{"formula": "Cu4Mg5S7", "sg": "P-3m1", "xc": "HSE06 hybrid DFT", "theoretical band gap [eV]": 2.82}
{"formula": "cubic Cs2HgCdF6", "sg": "Fm-3m", "xc": "DD-r²SCANH with spin-orbit coupling", "theoretical band gap [eV]": 6.09}
{"formula": "trigonal La4Mn", "sg": "P-3m1", "xc": "DFT (PBE)", "volume [Å³/atom]": 33.0}
{"formula": "CsCl-type TiCo", "experiment": "formation enthalpy -82.6 kJ/mol (298 K, direct synthesis calorimetry)", "xc": "DFT (PBE)", "formation energy [eV/atom]": -0.40}
{"formula": "RaBaZr2O6", "sg": "Fm-3m", "xc": "r2SCAN meta-GGA", "formation energy [eV/atom]": -3.56}
{"formula": "orthorhombic AlSbO4", "sg": "Cmmm", "xc": "AFQMC on cohesion (against r²SCAN)", "correction by AFQMC to the cohesive energy [eV per atom]": 0.01}
{"formula": "La2Fe2As3", "sg": "P2/c", "xc": "r2SCAN meta-GGA", "formation energy [eV/atom]": -1.00}
{"formula": "K3(CO3)F", "sg": "R-3c", "xc": "DFT (PBE)", "net magnetic moment [μB/atom]": 0.00}
{"formula": "hexagonal Ba3Ca3InBi2", "sg": "P-62m", "xc": "r²SCAN+rVV10", "formation energy [eV/atom]": -0.87}
{"formula": "hexagonal antiperovskite Ba3SbN", "xc": "r²SCANh", "formation energy [eV/atom]": -1.10}
{"formula": "orthorhombic TiCoNi2", "sg": "Cmcm", "xc": "r2SCAN meta-GGA", "largest atomic moment [μB]": 1.25, "magnetisation [T]": 0.25, "size of the spin polarisation at Fermi level [%]": 69, "lead of parallel spins over the best other order [meV per magnetic atom]": 67}
{"formula": "tetragonal AlPO4", "sg": "P-421c", "experiment": "AlPO4 (phase not stated): optical gap 8.1 eV", "xc": "DD-r²SCANH", "theoretical band gap [eV]": 11.27}
{"formula": "TaNi3", "sg": "Pmma", "xc": "r2SCAN meta-GGA", "formation energy [eV/atom]": -0.33}
{"formula": "orthorhombic NaOH", "sg": "Pbcm", "experiment": "NaOH (crystalline II): formation enthalpy -101.99 kcal/mol, or -1.4742 eV/atom (298 K)", "xc": "r²SCAN+D3", "formation energy [eV/atom]": -1.49}
{"formula": "LiFeO2", "sg": "I-42d", "xc": "PBE+U", "theoretical band gap [eV]": 2.90}
{"formula": "rhombohedral Ba11Ta4V4O31", "sg": "R-3m", "xc": "an optimally tuned hybrid (PBE-based, with a spin-orbit correction)", "theoretical excess of the least direct gap over the band gap, by the optimally tuned hybrid [eV]": 0.00}
{"formula": "hexagonal CsSmS2", "sg": "P63/mmc", "xc": "r²SCAN+rVV10", "formation energy [eV/atom]": -2.16}
{"formula": "RbMgP", "sg": "P4/nmm", "xc": "G₀W₀@r²SCAN", "theoretical excess of the least direct gap over the band gap by G0W0, before the exciton [eV]": 0.07}
{"formula": "cubic NaLiSiF6", "sg": "F-43m", "xc": "DFT (PBE)", "density [g/cm³]": 2.70, "energy above competing phases [meV/atom]": 33, "cohesive energy [eV/atom]": 4.65}
{"formula": "orthorhombic RbOH·2H2O", "sg": "Pmc21", "xc": "r²SCAN+rVV10", "net magnetic moment [μB/atom]": 0.00}
{"formula": "tetragonal CsNa2BP2", "sg": "I4/mmm", "xc": "r2SCAN meta-GGA", "net magnetic moment [μB/atom]": 0.00}
{"formula": "CsKO", "sg": "R-3m", "xc": "rev-vdW-DF2", "theoretical band gap [eV]": 1.00}
{"formula": "AgCoCrS3", "sg": "P3m1", "xc": "r2SCAN meta-GGA", "largest atomic moment [μB]": 2.72, "magnetisation [T]": 0.00, "lead of parallel spins over the best other order [meV per magnetic atom]": -74}
{"formula": "BaCa", "sg": "P4/mmm", "xc": "r2SCAN meta-GGA", "volume [Å³/atom]": 54.5}